La11Ni4Ge6 (C2/m): theory against experiment

Volume
- calculated, DFT (r2SCAN): 26.42 Å³/atom
- measured: 26.52 Å³/atom (diffraction)